Computed values

formula	symmetry	case	measured	theory	result
Pb2CdSnTe4	F222, orthorhombic	-	-	DFT (r2SCAN)	cell volume per atom 32.5 Å³ per atom
Fe2Pb	P-3m1, trigonal	-	-	DFT-PBEsol	enthalpy of formation 0.53 eV per atom
C14H16Cu2N8S4	P-1, triclinic	at 2 GPa	C14H16Cu2N8S4 (P-1) at ambient pressure: volume 11.05 Å³/atom (100 K, diffraction)	r2SCAN+D3(BJ)	cell volume per atom 9.7 Å³ per atom
CaCu2GeS4	I-42m, tetragonal	-	-	AK13	onset energy of strong light absorption (abs. coeff. 10/μm) 2.341 eV; reflectivity at 589 nm 23.00 %; RI at 589 nm 2.842; optical constant k at λ = 589 nm 0.032; RI at 193 nm 2.516; optical constant k at λ = 193 nm 0.684
D022 VNi3	I4/mmm, tetragonal	-	volume 11.14 Å³/atom (diffraction)	SevenNet-l3i5 (machine-learned potential)	cell volume per atom 11.1 Å³ per atom
In4GaAs3Sb2	Imm2, orthorhombic	+0.75% biaxial strain in the (010) plane	-	DFT (r2SCAN)	cell volume per atom 24.6 Å³ per atom
Cr2FeGaN	P4/mmm, tetragonal	+2.4% biaxial strain in the (001) plane, other dimensions held	-	DFT (LDA)	magnetic moment per atom 0.29 μB per atom
CO2-I	-	at 6 GPa	CO2 (Pa-3) at ambient pressure: volume 14.82 Å³/atom (150 K, diffraction)	HSE06+D3	cell volume per atom 11.2 Å³ per atom
Pb2RuTaO6	P4/mmm	-1% biaxial strain in the (110) plane	-	DFT-PBEsol	cell volume per atom 12.6 Å³ per atom
Ba2MoO5	I4mm, tetragonal	-	-	MACE-MPA-0+D3(BJ) (machine-learned potential)	elastic tensor component C11 84.59 GPa; elastic tensor component C12 29.21 GPa; elastic tensor component C13 16.39 GPa; elastic tensor component C33 45.82 GPa; elastic tensor component C44 9.22 GPa
VCd3	Pm-3m, cubic	on the lattice of NbCd3	-	DFT-PBEsol	magnetic moment per atom 0.38 μB per atom
PtNi2CuCo4	P4mm, tetragonal	-	-	DFT-PBEsol	lowest optical phonon frequency at Γ (imaginary shown as negative) 72.72 cm^-1
In3Ga4Sb4As3	R3m	+1.2% biaxial strain in the (0001) plane	-	MACE-MPA-0 (machine-learned potential)	cell volume per atom 30.4 Å³ per atom
quartz-type GeO2	-	-0.75% uniaxial strain along [1-100]	unstrained GeO2 (hexagonal, quartz type, P3121): band gap 6.6 eV	hybrid DFT (HSE06)	calculated band gap Eg 5.54 eV
Ta8Co	I4/mmm, tetragonal	-	-	EAM (force field)	lowest optical phonon frequency at Γ (imaginary shown as negative) 52.26 cm^-1
WC-type RuB	-	at 3 GPa	-	DFT (LDA)	density of states N(E) averaged over approximately EF ± 0.2 eV 0.261 states/eV per atom; mean magnitude of the group velocity on the Fermi surface 6.903 10⁵ m/s